DFT results

- triclinic CoPd2Sb8 (P-1): HSE06 calculated VBM–CBM gap 0.00 eV
- CuInSn (F-43m): LAK cell volume per atom 22.8 Å³ per atom
- hexagonal Ti4AlC2Te (P-6m2): OFR2 cell volume per atom 14.4 Å³ per atom
- orthorhombic Y3AgPd2Si2Ge (Amm2): PBEsol cell volume per atom 18.7 Å³ per atom
- orthorhombic CoAgCuAl (Pmmm): OFR2 electronic DOS in a window of about ±0.2 eV centered on the Fermi energy 0.538 states/eV per atom, Fermi velocity averaged over the Fermi surface 3.107 10⁵ m/s
- MnPt (Amm2): PBEsol (remark: not the ground state) electronic DOS in a window of about ±0.2 eV centered on the Fermi energy 1.022 states/eV per atom, spin polarization near the Fermi level 26.61 %, highest spin moment of any atom 3.636 μ_B [measured: MnPt (P4/mmm): ordered moment 4.3 μB (powder, for Mn, 295 K, neutron diffraction)]
- monoclinic FeMnO3 (P21/m), pressurized to 4 GPa: r2SCAN cell volume per atom 10.0 Å³ per atom
- TaPt6Sn (P4/mmm), -3% biaxial strain in the (001) plane: LAK electronic DOS in a window of about ±0.2 eV centered on the Fermi energy 0.530 states/eV per atom
- fergusonite LaNbO4 (C2/c), +2.25% shear strain between [100] and [010]: PBEsol (remark: doubtful) conduction-band effective mass 1.22 m_0
- tetragonal Hf4Ru5In (P4/mmm): MACE-MPA-0 (machine-learned potential) ΔEf -0.68 eV per atom
- hexagonal LiTlO (P63mc): PBEsol+D3(BJ) (remark: doubtful: it includes the strain energy of another functional's geometry) relative energy E_rel (reference: Pmmn structure) 70.95 meV per atom
- Cd2Zn3Te5 (I-4m2): PBEsol cell volume per atom 30.3 Å³ per atom
- orthorhombic ordered Sn0.5Ge0.5O2 (Cmmm), (100) in-plane biaxial strain of -1.2%: sX-LDA calculated VBM–CBM gap 3.04 eV
- monoclinic ordered Ba0.75Sr0.25CuO2 (Cm), +3% biaxial strain parallel to (010), zero out-of-plane strain: optPBE-vdW average in-plane stress (σxx + σyy)/2 (tensile > 0) 5.055 GPa
- MnFe6Ge6 (P6/mmm), +1% uniaxial strain along [11-20]: PBEsol electronic DOS in a window of about ±0.4 eV centered on the Fermi energy 0.895 states/eV per atom, spin polarization near the Fermi level -50.10 %, highest spin moment of any atom 3.587 μ_B, energy difference ΔE with respect to the unstrained lattice 0.840 meV per atom, uniaxial stress (tension positive) 2.069 GPa
- tetragonal K2ZrI4Br2 (I4/m): HSE06 cell volume per atom 41.6 Å³ per atom
- tetragonal Cs2ReF2I4 (I4/mmm): r2SCAN (remark: doubtful) unit-cell edge length a 8.107 Å, lattice parameter c 10.97 Å, average of the 2 shortest interatomic distances from the Re site 1.962 Å
- monoclinic ordered TiSi0.75Ge0.25 (P2/m), +1.5% [100] uniaxial strain: r2SCAN unit-cell edge length a 4.385 Å, lattice parameter b 3.633 Å, lattice parameter c 7.544 Å, crystal density 4.825 g/cc, mean NN distance 2.605 Å, shortest Ge–neighbor distance in the first coordination shell 2.655 Å
- triclinic C4H8N3O4As (P1), pressurized to 0.5 GPa: N12 (remark: doubtful) hole conductivity effective mass (directional harmonic mean) 5.219 m_0
- monoclinic ordered Ta0.5Nb0.5As (Pc): PET-MAD-S 1.6 (machine-learned potential) polycrystalline shear modulus in the Voigt-Reuss-Hill approximation 91.67 GPa, modulus of elasticity (Hill average) 230.3 GPa, ν (Hill average) 0.256, aggregate compressional wave velocity VP 5.270 km/s, transverse acoustic velocity vT in polycrystalline form 3.018 km/s, Debye temperature derived from elastic moduli 384.6 K
- rhombohedral CSe2 (R-3m): rVV10 conduction-band effective mass 1.28 m_0
- cubic MnIr2Sn (Fm-3m): WC electronic DOS in a window of about ±0.2 eV centered on the Fermi energy 0.521 states/eV per atom, Fermi velocity averaged over the Fermi surface 3.564 10⁵ m/s, spin polarization near the Fermi level 11.66 %, highest spin moment of any atom 3.689 μ_B
- tetragonal Rb2MgMnF6 (P4/mmm), (001) in-plane biaxial strain of +1%: r2SCAN (remark: not the ground state) cell volume per atom 14.4 Å³ per atom
- D022 Ni3Al: WC electronic DOS in a window of about ±0.2 eV centered on the Fermi energy 1.232 states/eV per atom, Fermi velocity averaged over the Fermi surface 1.829 10⁵ m/s